Computed values

| crystal | space group | system | theory | remark | result | experiment |
|---|---|---|---|---|---|---|
| nisbite (nickel diantimonide) | - | -1.5% biaxial strain in the (010) plane | DFT-LDA | - | mean atomic volume 20 A^3/atom | unstrained NiSb2 (Pnnm): volume 20.95 Å³/atom (diffraction) |
| ordered ZrS0.5Se1.5 | P3m1 | - | PBE+D3(BJ) | - | enthalpy of formation -1.3 eV atom⁻¹ | - |
| Al3BiLa2O9 | Cmmm | - | PBE0@PBE | doubtful: the step to a band edge, which was taken from another method's bands, may not hold here | calculated electronic band gap 5.4 eV | - |
| KLaSn2O6 | P4/mmm | +0.5% biaxial strain in the (001) plane | DFT (PBE) | - | strain perpendicular to the (001) plane -0.300 % | - |
| N2NbTi | P4/mmm | on the lattice of HfTiN2 | rev-vdW-DF2 | - | density of states within about 0.2 eV of the Fermi energy 0.500 states/eV per atom; average v_F 7.379 10⁵ m/s; G_VRH 148.3 GPa; VRH Young's modulus 372.4 GPa; C11 441.0 GPa; C12 205.2 GPa | - |
| Li2TiF6 | P42/mnm | -1.5% uniaxial strain along [100] | SevenNet-l3i5 (machine-learned potential) | - | mean atomic volume 11 A^3/atom | unstrained Li2TiF6 (P42/mnm): volume 10.64 Å³/atom (diffraction) |
| GaN8ScY6 | C2/m | - | r2SCAN+rVV10 | - | hole conductivity effective mass (directional harmonic mean) 0.442 m₀ | - |
| hexagonal cadmium telluride | - | +2% biaxial strain in the (0001) plane | Stillinger-Weber (force field) | - | mean atomic volume 35 A^3/atom | unstrained CdTe (F-43m): volume 34.01 Å³/atom (diffraction) |